How well do first-principles methods describe Na2C2O4N8·3H2O (C2)?

### Volume
| source | value | notes |
|---|---|---|
| DFT (r2SCAN) | 10.35 Å³/atom | calculated |
| lab | 10.41 Å³/atom | 153 K, diffraction |